Calculated properties

According to r2SCAN, the (101) surface of SrGaP (Pnma) has a surface energy of 0.73 J/m2. According to HSE06, Ca3GeO (Pnma) has a volume of 21.0 Å³/atom. Experimentally, Ca3GeO (Pnma) has a volume of 21.12 Å³/atom (diffraction). According to vdW-DF-cx, PdTe2 (P-3m1) has a computed band gap of 0.00 eV. As measured, it has a band gap of 0 eV (a metal, no gap). At the r2SCAN, of the electrons alone, at long wavelengths level, ordered Hf0.5Zr0.5O2 (Cmmm) shows a birefringence of 0.132 and a refractive index of 2.125. At the r2SCAN level, Y2Ta3Si4 (Pnma) shows a shear modulus of 107 GPa and a Young's modulus of 261 GPa. At the r2SCAN level, NaHo9Si6O26 (P3) shows an energy of formation of -3.57 eV/atom. According to r2SCAN, TiGeO4 (I41md) has a shear modulus of 128 GPa and a Young's modulus of 326 GPa. According to HSE06, Zn2GeTe4 (I-4) has an energy of formation of -0.36 eV/atom. At the r2SCAN level, the (101) facet of ordered CuBSe1.5S0.5 (C2) shows a surface energy of 0.38 J/m2. According to r2SCAN+rVV10, the (110) facet of Hf3Ni3Sb4 (I-43d) (spin polarization neglected) has an ionization energy of 4.71 eV. At the r2SCAN level, the (100) facet of SrCu4In2 (I4/mcm) (remark: on (100), C next to Cu and Sr, H to Cu) shows a barrier to splitting adsorbed CH4 in r2SCAN of 1.54 eV, a barrier to splitting gaseous CH4 in r2SCAN of 1.356 eV, an energy of CH4's fragments side by side in r2SCAN of 0.56 eV and a transition-state energy for splitting CH4 in r2SCAN of 1.36 eV. According to HSE06, InSbSe (Pm) has a computed least direct gap of 1.67 eV and a computed band gap with spin-orbit coupling of 1.31 eV.